Simulation summary

| compound | symmetry | method | bulk modulus in the Reuss approximation at 300 K computed with a machine-learned force field [GPa] | experiment |
|---|---|---|---|---|
| rhombohedral yttrium(III) sulfide | R-3c, #167 | PET-OMat, Reuss's bound at 300 K (on a structure that the potential relaxed and DFT didn't) | 68 | - |
| Zr5Bi3As | P63/mcm | a learned potential, Reuss's bound at 300 K, on a structure that the potential relaxed and DFT didn't | 101.9 | - |
| hexagonal Zr5Os3N | P6_3/mcm, #193 | a learned potential, Reuss's bound at 300 K, on a structure that the potential relaxed and DFT didn't | 190.2 | - |
| monoclinic zinc pyrovanadate | P2_1/c, #14 | a learned potential, Reuss's bound at 300 K, on a structure that the potential relaxed and DFT didn't | 105.3 | Zn2V2O7 (C2/c): bulk modulus 58 GPa (powder, synchrotron XRD under pressure) |